Formula  Space group  Case  Functional  Remark  Result  experiment
vacancy-ordered double perovskite Cs2TeCl6  Fm-3m  -2.4% uniaxial strain along [110]  GGA-PBE  -  mass per unit volume 3.263 g/cm3; average nearest-neighbor distance 2.821 angstrom; minimum distance from Te to its nearest neighbors 2.563 angstrom; distance from tellurium to the furthest atom in its first coordination sphere 2.569 angstrom; average strain perpendicular to the loading direction 0.649 %  unstrained Cs2TeCl6 (K2PtCl6 type, Fm-3m): density = 3.5 g/cm³ (298 K, pycnometry in CCl4)
ThTiB₄  Cmmm  -  LAK  doubtful: it includes the strain energy of another functional's geometry  E_form -0.70 eV per atom  -
Sn5Si6  C2/c  -  TPSS  -  V/N 21.7 Å3/atom  -
GaAlPBi  Pmm2  -  PET-MAD-S 1.6 (machine-learned potential)  -  lowest Γ-point phonon frequency excluding acoustic modes (imaginary reported as negative) 69.26 cm-1  -
orthorhombic perovskite SrZrO₃  Pnma  -  MACE-MPA-0 (machine-learned potential)  -  V/N 14.4 Å3/atom  volume = 13.79 Å³/atom (diffraction)
LiCu3Sn2  P-3m1  -  WC  -  density of states within about 0.4 eV of the Fermi energy 0.376 states/eV per atom  -
WMoTe₄  P2₁/m  shear strain of +0.75% between the [100] and [010] directions  PBE+D3(BJ)  -  average nearest-neighbor distance 2.737 angstrom; minimum distance from Mo to its nearest neighbors 2.702 angstrom; distance from molybdenum to the furthest atom in its first coordination sphere 2.886 angstrom  -
GaBAl4N6  Cm  -  GGA-PBEsol  -  mass per unit volume 3.837 g/cm3; average nearest-neighbor distance 1.789 angstrom; unit cell dimension a 11.10 angstrom; lattice constant b 3.037 angstrom; unit cell dimension c 7.246 angstrom; angle β between the conventional lattice vectors a and c 105.0 deg  -